At the HSE06 level, double perovskite Bi$_{2}$FeCrO$_{6}$ shows a cell volume per atom of 12.2 A^3/atom.
At the r²SCAN+rVV10 level, Bi6TaO12 (R-3) shows a cell volume per atom of 15.1 A^3/atom.
At the r²SCAN+rVV10 level, Pb2Se11 (P21212) shows a cell volume per atom of 28.1 A^3/atom.
At the r²SCAN+rVV10 level, Pb$_{4}$AsP$_{3}$ (#147) shows a cell volume per atom of 29.2 A^3/atom.
At the r2SCAN level, Y$_{4}$GaSe$_{3}$ (#63) shows a cell volume per atom of 23.9 A^3/atom.
At the r2SCAN level, Fe$_{3}$NiPbSb$_{12}$ (#148) (spin polarisation off) shows a cell volume per atom of 22.6 A^3/atom.
At the r2SCAN level, In$_{2}$N (#164) shows a cell volume per atom of 19.9 A^3/atom.
In experiments on Ag3AsO4 (P-43n), the volume is 14.31 Å³/atom (diffraction). According to r2SCAN, Ag$_{3}$AsO$_{4}$ (#218) has a cell volume per atom of 14.5 A^3/atom.
At the r2SCAN level, AgScS$_{2}$ (#166) shows a cell volume per atom of 19.4 A^3/atom.
At the r2SCAN level, ReAl2 (I4/mmm) shows a cell volume per atom of 14.4 A^3/atom.
At the r2SCAN level, Tc6IrSi (P-6m2) shows a cell volume per atom of 13.9 A^3/atom.
At the r²SCAN+U level, Pb$_{2}$NiWO$_{6}$ (#62) shows a cell volume per atom of 12.9 A^3/atom.
According to HSE06, IrPTe (#146) has a cell volume per atom of 18.3 A^3/atom.
In the lab, YBO3 (Cmcm) shows a volume of 10.89 Å³/atom (diffraction). At the PBEsol level, YBO$_{3}$ (#167) shows a cell volume per atom of 11.7 A^3/atom.
At the r2SCAN level, CaAl$_{3}$ (#166) shows a cell volume per atom of 20.2 A^3/atom.
At the HSE06 level, monoclinic AlNbO$_{4}$ shows a cell volume per atom of 11.7 A^3/atom.